First-principles data

In2GaAlS6 (Cm, No. 8) / MACE-MPA-0 (machine-learned potential) / lowest optical phonon at the zone centre (negative if imaginary): 47.64 cm⁻¹
Ge3Si3N8 (P-6, No. 174) / HSE03 / theoretical smallest direct gap: 4.552 eV
CdAlGaS4 (I-4, No. 82), biaxial ε∥ = -1%, (110) plane / MACE-MPA-0 (machine-learned potential) / energy relative to the unstrained cell: 1.204 meV/atom / mean in-plane stress, positive in tension: -0.834 GPa
NiAs-type molybdenum mononitride (P63/mmc, No. 194), biaxial ε∥ = +0.75%, (10-10) plane / DFT (PBE) / lattice constant c: 5.728 Å / density: 8.972 g/cm³ / mean distance to the nearest neighbour: 2.185 Å / shortest distance from N to its first shell of neighbours: 2.185 Å / longest distance from N to its first shell of neighbours: 2.189 Å / strain normal to the (10-10) plane: -0.547 %; vs expt.: unstrained MoN (hexagonal): density 9.2 g/cm³ (298 K)
Y3Ni6Si2 (Im-3m, No. 229) / DFT (PBE) (remark: doubtful: the average over energy may be far from the value at the Fermi level itself, and can even change the other way) / density of states within about 0.4 eV of the Fermi level: 0.763 states/eV per atom
alpha-titanium(II) oxide (C2/m, No. 12), biaxial ε∥ = -1%, (001) plane / SevenNet-l3i5 (machine-learned potential) / energy relative to the unstrained cell: 1.816 meV/atom / mean in-plane stress, positive in tension: -2.679 GPa
FeCoPtNi (Pmmm, No. 47), biaxial ε∥ = -2%, (001) plane / EAM (force field) / volume: 11.6 Å³ per atom
GeSnS2Se2, 2D sheet, uniaxial Δa/a0 = -2.4%, with a the shortest lattice vector / r2SCAN meta-GGA / hole mass (harmonic mean over directions): 0.402 m_e / energy relative to the unstrained cell: 5.537 meV/atom / uniaxial stress, positive in tension: -1.958 N/m
Ga3Li (Pm-3m, No. 221), fixed Ga3Ge cell / DFT (PBE) / mean distance to the nearest neighbour: 3.005 Å / mean distance from the Li site to its 12 nearest neighbours: 3.005 Å
WMo3Se8 (Pmm2, No. 25), biaxial ε∥ = -1.2%, (010) plane / GFN1-xTB (tight binding) (remark: doubtful: it relaxed to a cell whose proportions differ from the given one's by over 8%) / energy relative to the unstrained cell: 3.005 meV/atom / mean in-plane stress, positive in tension: -2.066 GPa
zinc-blende HfC (F-43m), at 8 GPa / PET-MAD-S 1.6+D3(BJ) (machine-learned potential) / volume: 15.0 Å³ per atom
tetragonal lead(II) titanate / r2SCAN meta-GGA / formation energy: -2.55 eV per atom; vs expt.: formation enthalpy -286.5 kcal/mol (distorted CaTiO3 type, 298 K)
Co3In2 (P-3m1, No. 164) / vdW-DF-cx (remark: not the ground state) / volume: 15.5 Å³ per atom
CoZnO2 (R-3m), started as R-3m / DFT (PBEsol) / magnetic moment: 0.75 μB per atom
MgGaAlO4 (Imma, No. 74), biaxial ε∥ = -2%, (001) plane / PET-OMAD-S (machine-learned potential) / volume: 9.8 Å³ per atom
calcite-type indium(III) borate / r2SCAN meta-GGA / density: 5.474 g/cm³ / mean distance to the nearest neighbour: 1.538 Å / lattice constant a: 4.850 Å / lattice constant c: 15.51 Å / mean distance from the In site to its 6 nearest neighbours: 2.174 Å; vs expt.: a = 4.823, c = 15.456 Å (calcite type)
molybdic anhydride-II, +1% uniaxial deformation along [010] / DFT-LDA / energy relative to the unstrained cell: 1.004 meV/atom / uniaxial stress, positive in tension: 2.645 GPa
CdHgCl4 (C2/m, No. 12) / BLYP+D3 / lowest optical phonon at the zone centre (negative if imaginary): 37.55 cm⁻¹
Ba2CoTaO6 (P4/mmm) / DFT-LDA / theoretical band gap: 0.00 eV
Co2NiSi6 (I4/mmm, No. 139), -2% uniaxial deformation along [110] / DFT (PBE) / mean transverse strain: 0.766 %
palladium disulfide (Pa-3, No. 205), fixed PdSe2 cell / HSE06 hybrid DFT / theoretical band gap: 0.00 eV; vs expt.: unstrained PdS2 (Pbca): band gap 0.7 eV
zirconium(IV) oxide (P42/nmc, No. 137), +1% uniaxial deformation along [110] / GW (G0W0 from PBE) / theoretical smallest direct gap: 5.549 eV; vs expt.: ZrO2 (tetragonal, P42/nmc): smallest direct gap 5.87 eV (film, nanostructure, 5 nm layers in Al2O3 nanolaminate, Al2O3 absorption subtracted, optical transmission and reflection)
Sc3InGa2N6 (P3m1, No. 156), biaxial ε∥ = -3.6%, (0001) plane / r²SCANh / theoretical smallest direct gap: 2.365 eV
YScIn2N4 (Pmm2, No. 25), -0.8% uniaxial deformation along [100] / DFT (PBE) / theoretical band gap: 1.33 eV
TiV2NbO8 (Immm, No. 71), +2.25% [100]/[001] shear strain / DFT (PBEsol) / magnetic moment: 0.25 μB per atom
cubic perovskite SrNbO3 (Pm-3m) / DFT (PBEsol) / formation energy: -2.95 eV per atom
ZrZn2In (P4/mmm) / MACE-MPA-0 (machine-learned potential) / lowest optical phonon at the zone centre (negative if imaginary): 101.1 cm⁻¹
CuMgSe2 (R3m, No. 160), +2% uniaxial deformation along [0001] / DFT (PBEsol) / volume: 22.9 Å³ per atom
CdHgZnSe3 (Imm2, No. 44), -0.75% uniaxial deformation along [100] / DFT (PBEsol) / volume: 26.3 Å³ per atom
germanium-III / Tersoff (force field) / volume: 21.8 Å³ per atom; vs expt.: volume 20.45 Å³/atom (diffraction)
BeLa2Sb2Te (P-6m2, No. 187), at 6 GPa / DFT (PBE) / volume: 33.9 Å³ per atom
TiPtS4 (P2/m, No. 10) / DFT (PBE) (remark: doubtful: it includes the strain energy of another functional's geometry) / formation energy: -0.82 eV per atom